intermetallic Pd3PtNi6 in Cm, Cm order with 36% unlike pairs; r2SCAN meta-GGA; calculated band gap 0.00 eV
Kr in P63/mmc; vdW-DF3-opt1; calculated band gap 7.05 eV; vs measured: Kr (Fm-3m): band gap = 11.6 eV (exciton series limit in absorption and reflection)
intermetallic ZrTi2Pt in Ama2; HSE06 hybrid DFT; calculated band gap 0.00 eV
intermetallic Fe14AlPb in Cmmm, on the lattice of Fe14AlGe; HSE12; calculated band gap 0.00 eV
ZnPbSSe in R3m; HSE06 hybrid DFT; calculated band gap 0.43 eV
Cr2NiB2 (chromium nickel boride) in Immm; HSEsol; calculated band gap 0.00 eV
BeSnSi2As4 in I-4; DFT-LDA; calculated band gap 0.00 eV
H-phase Ti2AlN, +0.8% uniaxial strain along [0001]; DFT (PBEsol); calculated band gap 0.00 eV; vs measured: unstrained Ti2AlN (MAX phase, P63/mmc): band gap = 0 eV (a metal, no gap)
SrGeTe2 in P4/mmm; optB88-vdW; calculated band gap 0.83 eV
C14N2H6TeSe in P1; DD-RSH-CAM; calculated band gap 2.67 eV
ordered Hf0.5Zr0.5N in P-6m2, started as P-6m2; r2SCAN meta-GGA; calculated band gap 0.00 eV
strontium thioaluminate in I422; DD-r2SCANH; calculated band gap 5.71 eV
antiperovskite Ca3SnO, at 0.5 GPa; HSE06 hybrid DFT; calculated band gap 0.44 eV
C28H18N2O2 in P21/c, at 1.5 GPa; optPBE-vdW; calculated band gap 0.36 eV; vs measured: C28H18N2O2 (P21/c): optical gap = 1.7 eV (film, UV-vis absorption edge)
CBr2Se4 in Pna2_1; HSE06+D3(BJ); calculated band gap 2.25 eV
Zr4Pt2NiPd in P1, P1 order with 67% unlike pairs; DFT (PBEsol); calculated band gap 0.00 eV